Q: What does MACE-MPA-0 (machine-learned potential) give for La2YNi2 (Cmmm)?
A: The Voigt–Reuss–Hill shear modulus is 18.30 GPa, the Hill-averaged Young's modulus is 48.95 GPa, the Poisson's ratio from the Hill-averaged bulk and shear moduli is 0.337, the longitudinal wave speed cL in a polycrystal is 3.411 km s⁻¹, the S-wave velocity of the polycrystalline material is 1.690 km s⁻¹ and the Debye temperature (elastic) is 192.9 K.

Q: What does DFT (PBEsol) give for ZnAlSbTe (R3m) (remark: doubtful)?
A: The low-frequency dielectric constant is 12.5.

Q: What does DFT (PBEsol) give for Sc3PdGa2 (P4/mmm)?
A: The c33 is 118.7 GPa, the c44 is 62.58 GPa, the unscreened plasma energy averaged over polarisation directions is 3.431 eV, the in-plane Drude plasma frequency is 3.594 eV, the ħω_p,c is 3.080 eV and the orientation-averaged ρλ product is 19.79 10⁻¹⁶ Ω m².

Q: What does PET-OMAD-S (machine-learned potential) give for MgPbSn2Te4 (P2/m) (remark: without LO-TO splitting)?
A: The highest-frequency Γ mode without LO–TO splitting is 167 cm^-1.

Q: What does DFT (r2SCAN) give for Ca2MgVO4 (Cmmm) (remark: not the ground state)?
A: The highest Γ-point phonon frequency of the simulation cell is 569.5 cm^-1, the maximum local spin moment is 2.480 μB and the enthalpy of mixing ΔH_mix from the Cmmm end members Mg3VO4 and Ca3VO4 is 105.2 meV per atom.

Task: estimate the hybrid DFT (HSE06) result for HfTiMnNi (P4mm).
Answer: V/N 14.5 Å³/atom

Task: estimate the PET-OMAD-S (machine-learned potential) result for rock-salt LaSb (Fm-3m).
Answer: V/N 34.1 Å³/atom
Experiment gives it a volume of 34.17 Å³/atom (diffraction).

Task: estimate the DFT (r2SCAN) result for 4H-ZnS (-0.5% uniaxial deformation along [0001]).
Answer: V/N 19.5 Å³/atom
Measurements on unstrained ZnS (4-layer polytype, P63mc) find a volume of 19.81 Å³/atom (diffraction).

Q: What does PBEsol+D3(BJ) give for AlSbSiSe (P3m1)?
A: The V/N is 25.0 Å³/atom.

Task: estimate the WC result for TiTaRu4Al2 (P4/mmm).
Answer: electronic density of states near the Fermi level (within about 0.2 eV) 0.630 states/eV per atom

Task: estimate the WC result for ReRh2 (Cmcm) (+1% biaxial strain parallel to (010)).
Answer: electronic density of states near the Fermi level (within about 0.2 eV) 0.659 states/eV per atom

Task: estimate the r2SCAN+D3(BJ) result for ZnBiI (Cmcm).
Answer: longest center-to-vertex distance in the Zn coordination polyhedron 2.696 Å

Q: What does DFT (r2SCAN) give for CaLaCoCu (Amm2) (in the unit cell of CaLaIrCu)?
A: The lowest ω_opt(Γ) (< 0 if imaginary) is 55.89 cm^-1.

Q: What does DFT (r2SCAN) give for InAl2As3 (Imm2) (-1.2% biaxial strain in the (001) plane)?
A: The computed energy band gap is 1.66 eV.

Q: What does DFT (r2SCAN) give for ordered Ga0.4Al0.6N (R3m) (-2.4% biaxial strain parallel to (0001)) (remark: without LO-TO splitting)?
A: The highest-frequency Γ mode without LO–TO splitting is 879 cm^-1.

Q: What does vdW-DF3-opt1 give for Cu2AlBSe4 (I-4) (+3% uniaxial deformation along [001])?
A: The V/N is 19.2 Å³/atom.